First-principles data

[MACE-MPA-0 (machine-learned potential)] Fe3CoPd3Ni5 [No. 25]: average volume per atom = 12.5 Å³/atom
[DFT (PBE)] Ta2O5 [No. 65], (100)-plane biaxial strain: +1%: average volume per atom = 14.3 Å³/atom [measured: unstrained Ta2O5 (Pmmm): volume 12.73 Å³/atom (diffraction)]
[PET-OMat-S+D3(BJ) (machine-learned potential)] Ba2LaRuO6 [No. 148], external pressure of 10 GPa: average volume per atom = 14.7 Å³/atom [measured: Ba2LaRuO6 (P-1) at ambient pressure: volume 15.59 Å³/atom (diffraction)]
[DFT (r2SCAN)] BaPbTi2O6 [No. 44], (001)-plane biaxial strain: -1.5%: average volume per atom = 12.6 Å³/atom
[DFT (PBE)] Ga2CO [P3m1], at 10 GPa: average volume per atom = 12.0 Å³/atom
[rigid-ion Morse (force field)] ordered ZnSn0.5Ge0.5O3 [No. 146], (10-10)-plane biaxial strain: +3%: average volume per atom = 10.6 Å³/atom
[PET-OMAD-S+D3(BJ) (machine-learned potential)] ordered K0.5Rb0.5YCdAs2 [No. 8]: average volume per atom = 25.2 Å³/atom
[DFT (PBE)] NaHHf2O5 [No. 8]: average volume per atom = 13.0 Å³/atom
[DFT (PBE)] Nb2W2Mo [No. 139], (001)-plane biaxial strain: +1.5%: average volume per atom = 17.1 Å³/atom
[DFT (LDA)] AlBN2 [No. 160]: average volume per atom = 8.0 Å³/atom
[CHGNet 0.3.0 (machine-learned potential)] half-Heusler MnPdSb [F-43m]: average volume per atom = 20.4 Å³/atom [measured: volume 20.16 Å³/atom (diffraction)]
[SevenNet-l3i5 (machine-learned potential)] Hf3ZrS8 [P-42m]: average volume per atom = 20.8 Å³/atom
[DFT (PBE)] PtCo2Si6 [No. 71]: average volume per atom = 13.9 Å³/atom
[PBE+U] FeNiAs2O8 [Pc]: average volume per atom = 17.1 Å³/atom
[DFT (PBE)] CaMn3Al9 [C2/m]: average volume per atom = 15.7 Å³/atom
[MACE-MPA-0 (machine-learned potential)] CdIn2Se4 [C2]: average volume per atom = 30.6 Å³/atom
[DFT (PBEsol)] ordered Ba0.5Sr0.5HfO3 [No. 123], (110)-plane biaxial strain: +1%: average volume per atom = 14.2 Å³/atom
[rev-vdW-DF2] ordered ZrS0.5Se1.5 [No. 156]: average volume per atom = 24.4 Å³/atom
[PBE+U] CdNiCr3O8 [No. 166]: average volume per atom = 12.8 Å³/atom
[PBE+U] Ba4MnNbO8 [No. 65]: average volume per atom = 16.3 Å³/atom
[DFT (PBE)] Cs2AuAlI6 [No. 123]: average volume per atom = 40.9 Å³/atom
[DFT (PBEsol)] ordered Mg0.2Cd0.8Ag [No. 123], (110)-plane biaxial strain: -3%: average volume per atom = 17.3 Å³/atom
[DFT (PBE)] Pt3Cd3Sn2 [No. 25], (001)-plane biaxial strain: +2%: average volume per atom = 21.4 Å³/atom
[GFN1-xTB (tight binding)] LiAg3Cl4 [No. 215]: average volume per atom = 24.6 Å³/atom